TiNbGa6 (P4/mmm) by HSE06 → density of states N(E) averaged over approximately E$_{F}$ ± 0.2 eV 0.179 states/eV per atom, G$_{Hill}$ 96.24 GPa, polycrystalline Young's modulus (Hill) 229.8 GPa, C11 244.6 GPa, C12 98.10 GPa, C13 48.98 GPa
ScKTe2 (R3m) by revTPSS (remark: doubtful: it includes the strain energy of another functional's geometry) → heat of formation -1.22 eV atom⁻¹
BaPbCdO2Br2 (Cm) by PBEsol → mean atomic volume 23.9 A^3/atom
In3GaNSb3 (R3m) by HSE06 → theoretical band-gap energy 0.00 eV
monoclinic NbPd$_{2}$ (C2/m) by LDA → density of states N(E) averaged over approximately E$_{F}$ ± 0.4 eV 0.627 states/eV per atom
orthorhombic ZnAsInS$_{4}$ (Imma) by HSE06 → theoretical lowest direct bandgap 2.251 eV
monoclinic Cs$_{5}$RbCl$_{2}$Br$_{4}$ (C2/m) by PBEsol → bulk elastic modulus 13 GPa
tetragonal MgRh$_{2}$B$_{2}$ (I4/mmm), fixed MgCo$_{2}$B$_{2}$ cell by TM → density of states N(E) averaged over approximately E$_{F}$ ± 0.2 eV 0.213 states/eV per atom
AgCNS (R3m), +1% uniaxial strain along [1-100] by HSE06 → theoretical lowest direct bandgap 3.786 eV
MgSi4 (I4/m) by LDA → density of states N(E) averaged over approximately E$_{F}$ ± 0.2 eV 0.373 states/eV per atom
tetragonal ordered Mo$_{2}$Si$_{0.5}$Ge$_{0.5}$ (I422) by SCAN → theoretical band-gap energy 0.00 eV
tetragonal LaTi$_{2}$Al$_{4}$ (I4/mmm) by OFR2 → mean atomic volume 18.9 A^3/atom
monoclinic silicon monophosphide (C2/m), +1.5% [010] uniaxial strain by HSE06+D3(BJ) → lowest optical phonon frequency at Γ (imaginary shown as negative) 101.2 1/cm
L12 NbZn$_{3}$ by PBEsol → density of states N(E) averaged over approximately E$_{F}$ ± 0.2 eV 0.342 states/eV per atom, ⟨v$_{F}$⟩ 5.546 10⁵ m/s, intraband plasma frequency ω$_{p}$ (isotropic average) 4.592 eV, ⟨ρλ⟩ (orientational average) 14.63 10⁻¹⁶ Ω m²
Cs2CdCl2Br2 (I4/mmm) by PBEsol (remark: without LO-TO splitting) → maximum zone-center phonon frequency (no LO-TO splitting) 212 1/cm
tetragonal BaAl$_{2}$Te$_{4}$ (I422) by rev-vdW-DF2 → mean atomic volume 35.7 A^3/atom [observed: BaAl2Te4 (P4/nbm): volume 34.77 Å³/atom (diffraction)]
tetragonal Ge$_{3}$Si$_{2}$C (I$\bar{4}$m2), (001)-plane biaxial strain: +0.5% by r2SCAN → perpendicular strain ε$_{⊥}$ along the (001) normal -0.317 %
Hg2Cd4TeSSe4 (Cm) by PBEsol → G$_{Hill}$ 14.90 GPa, polycrystalline Young's modulus (Hill) 40.69 GPa, maximum zone-centre phonon frequency ω$_{max}$ of the modelled cell 261.2 1/cm, enthalpy of mixing ΔH$_{mix}$ from the P3m1 end members HgCd$_{2}$SSe$_{2}$ and HgCd$_{2}$TeSe$_{2}$ 0.875 meV per atom, VRH Poisson's ratio 0.365, longitudinal wave velocity of the polycrystalline aggregate 3.315 km/s
rhombohedral Ag$_{2}$TlBiCl$_{6}$ (R3), (0001)-plane biaxial strain: +3% by PBEsol (remark: without LO-TO splitting) → maximum zone-center phonon frequency (no LO-TO splitting) 248 1/cm
rhombohedral NaAlS$_{2}$ (R3m) by PET-OMat-S (machine-learned potential) → bulk elastic modulus 57 GPa
TaNbCuAl3 (R3m), -1% uniaxial strain along [1-100] by HISS → theoretical band-gap energy 0.00 eV
tetragonal Y$_{4}$Si$_{2}$N (I4/mmm) by LDA → density of states N(E) averaged over approximately E$_{F}$ ± 0.2 eV 0.759 states/eV per atom
monoclinic HfPbGe$_{2}$O$_{8}$ (C2/m) by PBEsol → transverse elastic wave velocity in the polycrystal 3.416 km/s, Debye temperature from elastic constants 505.7 K
tetragonal magnesium indium selenide (I422) by PBEsol → heat of formation -0.52 eV atom⁻¹
trigonal Pb$_{2}$CGe (P3m1) by r2SCAN → mean atomic volume 25.0 A^3/atom
2H-tungsten(IV) selenide, (0001)-plane biaxial strain: +4.5% by r²SCAN+rVV10 → lattice constant a 3.448 Å, c lattice constant 12.90 Å, crystal density 8.547 g/cm^3, avg. NN distance r$_{NN}$ 2.564 Å, distance from selenium to the closest atom in its first coordination shell 2.564 Å, maximum first-shell Se–neighbour separation r$_{max}$ 2.564 Å [observed: unstrained WSe2 (P63/mmc): a = 3.277, c = 12.947 Å (X-ray diffraction); unstrained WSe2 (hexagonal, P63/mmc): density 9.2 g/cm³ (298 K)]
InGaAlVAs4 (Pm), +0.8% uniaxial strain along [100] by HSE06 → theoretical band-gap energy 1.17 eV
tetragonal Hf$_{2}$ZrSiO$_{8}$ (I$\bar{4}$2m) by r2SCAN → mean atomic volume 10.6 A^3/atom
rhombohedral PbSnSSe (R3m) by r2SCAN → heat of formation -0.54 eV atom⁻¹
1T-hafnium(IV) sulfide, +1% [1$\bar{1}$00] uniaxial strain by M11-L → theoretical lowest direct bandgap 2.032 eV
hexagonal Mg$_{2}$CoSn (P6$_{3}$/mmc) by HSE12s (remark: without LO-TO splitting) → maximum zone-center phonon frequency (no LO-TO splitting) 298 1/cm
monoclinic Nb$_{2}$CdCl$_{6}$ (C2/m) by rVV10 → theoretical band-gap energy 0.00 eV